Computed values

When AgAuCs$_{2}$S$_{2}$ [P$\bar{6}$m2] is calculated with vdW-DF3-opt1, the lowest optical phonon frequency at Γ (imaginary shown as negative) is 38.18 1/cm.
When GeRuSm [P4/nmm] is calculated with DFT (PBEsol), the density of electronic states g(E) within roughly 0.2 eV on either side of the Fermi level is 3.756 states/eV per atom, the DOS spin polarization near E$_{F}$ is 91.90 % and the largest local spin magnetic moment μ$_{spin}$ is 5.629 μ_B.
When Al$_{6}$Eu$_{2}$MgZn [C222] (+3% biaxial strain in the (100) plane) is calculated with HISS, the calculated bandgap is 0.00 eV.
When Co$_{3}$Ni$_{2}$Pd$_{2}$ [R3m] is calculated with SevenNet-0 (machine-learned potential), the G$_{VRH}$ is 59.96 GPa, the Hill Young's modulus E$_{H}$ is 165.0 GPa, the single-crystal elastic constant C11 is 345.0 GPa, the single-crystal elastic constant C12 is 194.4 GPa, the single-crystal elastic constant C13 is 135.3 GPa and the single-crystal elastic constant C33 is 378.1 GPa.
We ran rev-vdW-DF2 on alpha-MoB2 [P6/mmm] and found that its volume is 8.8 A^3/atom. Experiment gives MoB2 (P6/mmm) a volume of 8.36 Å³/atom (diffraction).
When Ni (-0.75% uniaxial strain along [111]) is calculated with TPSS, the density of electronic states g(E) within roughly 0.2 eV on either side of the Fermi level is 1.523 states/eV per atom, the mean carrier speed at the Fermi energy is 2.955 10⁵ m/s, the DOS spin polarization near E$_{F}$ is -78.89 %, the largest local spin magnetic moment μ$_{spin}$ is 0.652 μ_B, the energy difference ΔE with respect to the unstrained lattice is 0.788 meV atom⁻¹ and the σ (uniaxial, tension positive) is -2.744 GPa. As measured, unstrained Ni (Fm-3m) has an ordered moment of 0.6 μB (for Ni, reduced to saturation at 0 K).
We ran PET-MAD-S 1.6 (machine-learned potential) on W3Ru3AgAl [Pmm2, No. 25] (remark: doubtful: the cell is unstable against strain in DFT) and found that its bulk modulus B$_{0}$ is 217 GPa.
When HfRuBr6 [P-31m] (on the lattice of HfRuI6) is calculated with HSE06 hybrid DFT, the calculated smallest direct gap is 2.791 eV.
We ran DFT (PBEsol) on Cd$_{4}$MgSe$_{5}$ [I$\bar{4}$] and found that its formation energy per atom is -0.69 eV per atom.
When H$_{6}$MgSr$_{2}$ [P$\bar{3}$m1] (-1% uniaxial strain along [11-20]) is calculated with vdW-DF-cx, the calculated smallest direct gap is 3.197 eV.
We ran PET-OMAD-S (machine-learned potential) on Ag$_{2}$MgSe$_{4}$Te [P2/m] and found that its relative energy vs. the Imma ordering with 46% heteroatomic pairs is -0.113 meV atom⁻¹.
We ran HSE06+D3 on AsBrC [R3m] and found that its ρ$_{calc}$ is 2.736 g/cm³, its mean nearest-neighbour distance is 1.698 Å, its unit-cell parameter a is 6.983 Å, its cell parameter along the c axis is 7.195 Å and its first-shell ⟨d⟩ at the As site is 1.656 Å.
When Sr2CPNIBr [Pm] is calculated with GLLB-SC, the harmonic average of the effective mass of holes over crystal directions is 1.664 m_0.
When Co$_{3}$CuZr$_{8}$ [C222] is calculated with r2SCAN meta-GGA, the unit-cell parameter a is 5.401 Å, the lattice constant b is 9.096 Å, the cell parameter along the c axis is 8.989 Å, the ρ$_{calc}$ is 7.295 g/cm³, the mean nearest-neighbour distance is 2.696 Å and the minimum first-shell coordination distance d$_{min}$ of Zr is 2.660 Å.
When Ca2HgO3 [Immm] is calculated with r2SCAN meta-GGA, the bulk modulus B$_{0}$ is 119 GPa.
When BaTiS4 [C2/c] is calculated with DFT (PBEsol), the formation energy per atom is -1.35 eV per atom.
We ran r2SCAN meta-GGA on HfO$_{4}$Ti [Pmmn] and found that its calculated bandgap is 2.70 eV. When HfO4Ti (orthorhombic, Pbcn) is measured, the optical gap is 3.42 eV (nanostructure, nanocrystalline sputtered film, allowed indirect transition, optical transmission).
We ran HSE06+D3 on C$_{9}$H$_{9}$NO$_{2}$ [P$\bar{1}$] (+2.4% biaxial strain in the (001) plane, other dimensions held) and found that its calculated bandgap is 4.15 eV.
We ran OFR2 on CoIn$_{2}$ [Fm$\bar{3}$m] (on the lattice of PdIn2) and found that its net spin moment is 0.04 μB per atom.
We ran DFT-LDA on BaFeO2H [P4/mmm] and found that its net spin moment is 0.55 μB per atom.
When B$_{5}$GaN$_{3}$Sb$_{3}$ [Cm] is calculated with r2SCAN meta-GGA, the ρ$_{calc}$ is 4.687 g/cm³, the mean nearest-neighbour distance is 1.756 Å, the unit-cell parameter a is 12.65 Å, the lattice constant b is 2.695 Å, the cell parameter along the c axis is 11.10 Å and the angle between the a and c axes of the conventional cell is 96.13 deg.
We ran HSE06 hybrid DFT on WP2 [C2/m] (+2.25% shear strain between [010] and [100]) and found that its density of electronic states g(E) within roughly 0.2 eV on either side of the Fermi level is 0.178 states/eV per atom.
When CrMoN2 [P-3m1] is calculated with PET-OMat-S (machine-learned potential), the G$_{VRH}$ is 184.6 GPa, the Hill Young's modulus E$_{H}$ is 451.0 GPa, the single-crystal elastic constant C11 is 412.4 GPa, the single-crystal elastic constant C12 is 100.4 GPa, the single-crystal elastic constant C13 is 222.6 GPa and the single-crystal elastic constant C33 is 654.7 GPa.
When Ag2C2N2TeSe [P3m1] is calculated with DFT (PBEsol), the formation energy per atom is 0.41 eV per atom.